Calculated properties

| Formula | Space group | System | Theory | Atomic volume [Å3/atom] | experimental value |
|---|---|---|---|---|---|
| Mn4Co3Ni | P4/mmm | - | MACE-MPA-0 (machine-learned potential) | 12.1 | - |
| BeZn4Se4Te | Cm | - | PBEsol | 22.2 | - |
| BiO2Y2 | I4/mmm, tetragonal | - | r2SCAN | 20.2 | - |
| Ga2InSb3 | I-4m2, tetragonal | pressure: 1 GPa | PBEsol | 29.9 | - |
| SrPdO3 | P6322 | - | PBEsol | 15.0 | - |
| Se3SiTl2 | P-1, triclinic | -1.6% (001) biaxial strain | PBEsol | 27.3 | - |
| CdZn3Te4 | P-4m2 | - | LDA | 28.5 | - |
| HfGaAl | Imma | - | HSE06 | 16.9 | - |
| ScInSb2Te6 | R3m | - | LDA | 30.2 | - |
| Al3InN3P | Pm, monoclinic | - | r2SCAN | 13.7 | - |
| GePt4 | Cmmm, orthorhombic | - | PBEsol | 15.9 | - |
| Ca3PbSn2Te6 | C2/m, monoclinic | - | r2SCAN | 33.0 | - |
| kesterite Cu2Se4SnZn | I-4, tetragonal | +2% (001) biaxial strain | r²SCAN+D3(BJ)-ATM | 23.1 | unstrained Cu2Se4SnZn (I-42m): volume 22.93 Å³/atom (diffraction) |
| BaSiF6 | Fm-3m | +3% biaxial strain in the (001) plane | PBEsol | 20.5 | unstrained BaSiF6 (R-3m): volume 13.08 Å³/atom (diffraction) |
| RuCoNiAl3 | P4mm | +1% biaxial strain in the (001) plane | HSE06 | 12.3 | - |
| AlBP2 | P3m1 | +2% uniaxial strain along [11-20] | PET-MAD-S 1.6 (machine-learned potential) | 16.2 | - |
| CoFeSi2Sr | I-4m2, tetragonal | - | MS-B86bl | 16.8 | - |
| MoTa4Ti | P-1, triclinic | - | r2SCAN | 17.4 | - |
| Br4K2Sn | C2/m, monoclinic | - | HSE06 | 36.4 | - |
| Ag5Pt3 | R-3m, rhombohedral | - | OFR2 | 15.9 | - |
| InTaZr2 | P4/mmm, tetragonal | - | LDA | 19.9 | - |
| K3NaMoWO8 | P3m1 | - | MACE-MPA-0 (machine-learned potential) | 18.6 | - |
| AsGaInN | R3m, rhombohedral | -3% (0001) biaxial strain | HSE06 | 18.2 | - |
| Pt3Se10SnZr | P3m1, trigonal | pressure: 1.5 GPa | LDA | 20.7 | - |